Task: estimate the HSE06@PBE result for a neutral In-on-Al antisite defect (InAl) in ordered In₀.₅Al₀.₅N [R3̄m, No. 166] (28-atom host supercell).
Answer: calculated maximum bandgap in the neighbourhood of the Fermi energy 2.954 eV and calculated energy gap between occupied and unoccupied states 2.954 eV
When In0.5Al0.5N (alloy, wurtzite, P63mc) is measured, the optical gap is 2.56 eV (film, sputtered on sapphire, degenerate n-type 10^20-10^21 cm-3, Burstein-Moss shifted).

Q: What does DFT-r2SCAN give for N at the C position (NC) (next to 1 Si and 3 Ti) in TiSi₂C₃ [P6₃mc, No. 186] (5.56% N doping) (remark: doubtful: the moment doesn't fit the electron count, so bands are partly filled on this k-mesh)?
A: The calculated maximum bandgap in the neighbourhood of the Fermi energy is 1.025 eV and the calculated energy gap between occupied and unoccupied states is 0.000 eV.

Q: What does WC give for Si at the Al position (SiAl) in alpha-alane (AlH₃) (biaxial ε∥ = -1.6% on (0001), doping level 1/16)?
A: The calculated maximum bandgap in the neighbourhood of the Fermi energy is 1.666 eV and the calculated energy gap between occupied and unoccupied states is 0.000 eV.
When undoped AlH3 (R-3c) is measured, the optical gap is 3.72 eV (powder, UV-vis diffuse reflectance absorption edge).

Task: estimate the DFT-PBE result for S substituting for P (next to 4 Ga) in Ga3AlP4 [Amm2] (1 in 16).
Answer: calculated maximum bandgap in the neighbourhood of the Fermi energy 1.390 eV and calculated energy gap between occupied and unoccupied states 0.000 eV

Task: estimate the rev-vdW-DF2 result for PtPdSe₂S₂ [P1̄, No. 2] (remark: doubtful: the k-points may have missed a band edge, or a crossing of bands).
Answer: calculated maximum bandgap in the neighbourhood of the Fermi energy 0.267 eV and calculated energy gap between occupied and unoccupied states 0.267 eV

Q: What does AM05 give for HfSiO₄ [I4̄m2, No. 119] (+1% biaxial strain in the (001) plane, indexed on the ordered cell)?
A: The calculated maximum bandgap in the neighbourhood of the Fermi energy is 5.297 eV and the calculated energy gap between occupied and unoccupied states is 5.297 eV.
In the lab, unstrained HfSiO4 (amorphous) shows a band gap of 6.0 eV.

Q: What does DFT-HSE06 give for a neutral vacancy on the S sublattice (VS) (site 4 of 4) in ordered Hf₀.₇₅Zr₀.₂₅S₂ [C2/m, No. 12] (24-atom host supercell) (remark: doubtful: the moment doesn't fit the electron count, so bands are partly filled on this k-mesh)?
A: The calculated maximum bandgap in the neighbourhood of the Fermi energy is 0.786 eV, the calculated energy gap between occupied and unoccupied states is 0.000 eV, the total spin magnetic moment of the cell is 1 μB and the highest spin moment of any atom is 0.112 μB.

Task: estimate the DFT (LDA) result for Br at the S position (BrS) in Sb₂SSeTe [R3m, No. 160] (biaxial ε∥ = -1.5% on (0001), doping level 1/7).
Answer: calculated maximum bandgap in the neighbourhood of the Fermi energy 0.386 eV and calculated energy gap between occupied and unoccupied states 0.000 eV

Q: What does DFT-PBE give for Na at the Cd position (NaCd) in CaCdF₄ [P4/mmm, No. 123] (substituted fraction x = 1/4)?
A: The calculated maximum bandgap in the neighbourhood of the Fermi energy is 4.637 eV and the calculated energy gap between occupied and unoccupied states is 0.000 eV.

Q: What does DFT-r2SCAN give for Sb at the Sn position (SbSn) in Si₃Ge₂Sn [P3m1, No. 156] (substituted fraction x = 1/4)?
A: The calculated maximum bandgap in the neighbourhood of the Fermi energy is 0.513 eV and the calculated energy gap between occupied and unoccupied states is 0.000 eV.

Q: What does optB88-vdW give for W₂SSe₂Te [P3m1, No. 156]?
A: The calculated maximum bandgap in the neighbourhood of the Fermi energy is 0.628 eV and the calculated energy gap between occupied and unoccupied states is 0.628 eV.

Q: What does DFT-PBEsol give for Sn at the In position (SnIn) (site 1 of 2) in CdIn₂Se₄ [Aem2, No. 39] (12.5% Sn doping)?
A: The calculated maximum bandgap in the neighbourhood of the Fermi energy is 0.432 eV and the calculated energy gap between occupied and unoccupied states is 0.000 eV.
Experimentally, undoped CdIn2Se4 (phase not stated) has a band gap of 1.55 eV (298 K).